Within HSE06+D3, InAlS2Se in Cmc21 is found to have a computed energy gap of 2.67 eV.
A neutral Ra vacancy in Li2RaGeSe4 in I-42m, no. 121 (cell size N_atoms = 32) was studied in MS-PBEl (remark: doubtful), where its net spin magnetic moment per cell equals 1.926 μ_B.
Within HSE06, Ag incorporated on the Cu sublattice in SrCu4Sn in F-43m, no. 216 (1 out of 16) (remark: doubtful: it includes the strain energy of another functional's geometry) is found to have a substitution energy of 0.00 eV.
Within r²SCAN+rVV10, PdNi2Sn4 in C2/m, no. 12 is found to have a volume per atom of 18.5 Å³/atom.
Within PBE0, K4Pt2TeSe3 in Cm, no. 8 (remark: doubtful: it includes the strain energy of another functional's geometry) is found to have a mixing energy relative to K2PtTe2 and K2PtSe2 in the Immm structure of 11.25 meV atom⁻¹.
TiNbNi in Ima2, no. 46 was studied in PBEsol, where its formation energy per atom equals -0.26 eV per atom.
Within r2SCAN, CoPdGe2Si2 in R3m, no. 160 is found to have a formation energy per atom of -0.15 eV per atom.
InAl3P3As in Cm was studied in r2SCAN, where its computed largest spacing between adjacent energy levels near the Fermi level equals 1.829 eV and its computed energy of the lowest unoccupied state relative to the highest occupied state equals 1.829 eV.
A (10-10)-oriented surface of Zr6CO2 in P-31m, no. 162 (9.7 Å thick layer) was studied in r²SCAN+rVV10, where its electronic DOS in a window of about ±0.2 eV centered on the Fermi energy equals 0.798 states/eV per atom.
A (100)-oriented surface of HfZrTi2As2 in I4mm, no. 107 (3.7 Å thick layer) was studied in PBEsol, where its electronic DOS in a window of about ±0.2 eV centered on the Fermi energy equals 1.365 states/eV per atom.
A neutral Sn vacancy (site 1 of 2) in SnSi6 in Cm (42-atom cell) was studied in LDA, where its net spin magnetic moment per cell equals 0.066 μ_B and its largest on-site spin moment equals 0.011 μ_B.
A neutral Zr vacancy (site 1 of 3) in HfZr3Ta2N6 in Cm, no. 8 (cell size N_atoms = 36) was studied in r2SCAN, where its mean outward relaxation of the nearest neighbours around the defect equals 0.064 angstrom and its largest displacement magnitude among host-lattice atoms equals 0.085 angstrom.
ZrFe2OsB2 in Cmmm, no. 65 was studied in MS-B86bl, where its magnetic moment equals 0.43 μB/atom.
A (010)-oriented surface of K2VCl3F in Immm, no. 71 (4.9 Å thick layer) was studied in PBEsol (remark: not the ground state), where its VBM depth below vacuum equals 2.74 eV.
Within HSEsol, Nb incorporated on the vanadium sublattice in CsCl-type VRu (1 out of 16) is found to have an electronic DOS in a window of about ±0.4 eV centered on the Fermi energy of 0.730 states/eV per atom.
Sr6HfO8 in Fm-3m, no. 225 was studied in r2SCAN, where its longitudinal sound velocity vl (polycrystalline) equals 5.728 km/s, its S-wave velocity of the polycrystalline material equals 3.353 km/s and its Debye temperature ΘD from the average sound velocity equals 427.2 K.
MgCd2STeSe in C2/c, no. 15 was studied in TASK, where its average electron effective mass equals 0.31 mₑ.
A (10-10)-oriented surface of ZrCu2Ga in P63/mmc, no. 194 (10.8 Å thick layer) was studied in SG4, where its computed energy gap equals 0.00 eV.
Within PET-OMat-S (machine-learned potential), W incorporated on the Cu sublattice in chalcostibite CuSbS2 (1 out of 8) is found to have a substitution energy of 2.16 eV.
A neutral O vacancy (next to 1 As) in BaBAsO5 in P3121 (24-atom cell, from the pure elements) was studied in MACE-MPA-0 (machine-learned potential), where its ΔEf equals 2.15 eV.
Within HSE12, the (100) surface of Nb6WRh in I4/mmm (11.4 Å film) (remark: doubtful: it includes the strain energy of another functional's geometry) is found to have a specific surface energy of 2.73 J/m².
Y2Ni6B in Fm-3m was studied in PBEsol, where its lowest ω_opt(Γ) (< 0 if imaginary) equals 80.91 cm-1.
GdPdSn in P-62m, no. 189 was studied in PET-OMat-S (machine-learned potential), where its formation energy per atom equals -0.92 eV per atom.
Within PBEsol, MnCoGe in P63/mmc, no. 194 is found to have an electronic DOS in a window of about ±0.2 eV centered on the Fermi energy of 0.800 states/eV per atom, a near-EF spin polarization of -12.59 % and a largest on-site spin moment of 2.392 μ_B. When MnCoGe (P63/mmc) is measured, the ordered moment is 2.4 μB (hexagonal Ni2In-type, for Mn, NMR).
A neutral Zn vacancy in Sc3Co2Zn3 in P-62m, no. 189 (vs. pure elements, 24 atoms/cell) was studied in r2SCAN, where its ΔEf equals 1.26 eV.
CoNi5Cu4 in P4/mmm, no. 123 was studied in OFR2, where its electronic DOS in a window of about ±0.4 eV centered on the Fermi energy equals 1.224 states/eV per atom, its near-EF spin polarization equals -24.25 % and its largest on-site spin moment equals 1.747 μ_B.
Sc incorporated on the Mg sublattice (site 2 of 2) in clinoenstatite-type MgGeO3 (1 out of 8) was studied in optB88-vdW (remark: doubtful: it includes the strain energy of another functional's geometry), where its substitution energy equals -0.99 eV.
Within LDA, a (10-10)-oriented surface of UHg2 in P6/mmm, no. 191 (17.6 Å thick layer) is found to have a workfunction of 4.82 eV.
Within r2SCAN, a (10-10)-oriented surface of MgZr6Bi2 in P-62m, no. 189 (20.2 Å thick layer) is found to have a ⟨dNN⟩ of 2.922 angstrom, a z_max − z_min of the slab's atomic positions of 18.28 angstrom and a shortest nearest-neighbor distance of 2.742 angstrom.
Within HSE06, a (100)-oriented surface of SrScAs in P4/nmm, no. 129 (10.6 Å thick layer) is found to have a workfunction of 3.08 eV.
Within PBEsol, a neutral N vacancy (site 2 of 6) in GaAl5N6 in Amm2, no. 38 (cell size N_atoms = 48) is found to have a net spin magnetic moment per cell of 1 μ_B and a largest on-site spin moment of 0.047 μ_B.
Within HSE06, a sheet of PtNb2Te6 in C2/m (1 layer) is found to have an electronic DOS in a window of about ±0.2 eV centered on the Fermi energy of 0.187 states/eV per atom.